Simulation summary

Compound  Space group  System  Functional  Volume [Å³ per atom]  experiment
Be5 Ru3 Si1  Amm2  no spin  r2SCAN  10.9  -
Li1 P1 Sr1  P6_3/mmc  -  r2SCAN  22.2  -
As2 Mn3  P-3m1  -  r2SCAN  18.6  -
Lu6AgC2Bi  R-3m  -  r2SCAN  21.4  -
NaLiSc2O4  Pmma  -  r2SCAN  10.7  -
β-tridymite SiO2  P6_3/mmc  -  r2SCAN  16.9  volume = 15.23 Å³/atom (diffraction)
As2 Ba1 Ca1 Sr1  P2_1/m  -  r2SCAN  34.8  -
Li2Fe3RuO8  Cc  -  r2SCAN+U  10.3  -
cubic perovskite CsCdBr3  Pm-3m  -  r2SCAN+rVV10  33.2  volume = 30.28 Å³/atom (diffraction)
Ta2Ni  I4/mmm  -  PBE  16.0  Ta2Ni (I4/mcm): volume = 15.69 Å³/atom (diffraction)
B2 Rh3 Sm1  P6/mmm  -  r2SCAN  13.3  volume = 13.25 Å³/atom (diffraction)
Gd1 Rh3 Te6  R-3  -  r2SCAN+rVV10  26.9  -
NaLiBa2F6  P-3m1  -  r2SCAN  13.7  -
Ni5 Y1  F-43m  -  PBE  13.4  Ni5 Y1 (P6/mmm): volume = 13.65 Å³/atom (diffraction)
B6 Sc1 V2  P6/mmm  -  r2SCAN  8.4  -
Co1 O6 Sb1 Sr2  R-3  no spin  PBE  12.2  -
RbFeSe2  I-4m2  -  HSE06  27.9  -
Ba2 Cl1 Sb1  P2_1/c  -  r2SCAN+rVV10  39.1  -
Co1 H3 Zr1  Cmcm  -  r2SCAN  8.0  -
Dy1 Ge1 Ni1  Pnma  -  PBE  17.8  -
Bi2 Ni3 Se2  R-3m  -  r2SCAN  19.0  Bi2 Ni3 Se2 (C2/m): volume = 19.37 Å³/atom (diffraction)
Al1 Mn2 O6 Os1  R3  -  r2SCAN+U  10.6  -
K2BaI4  Fd-3m  -  r2SCAN  55.0  -
Hf3 Pb1  R3m  -  r2SCAN  23.2  -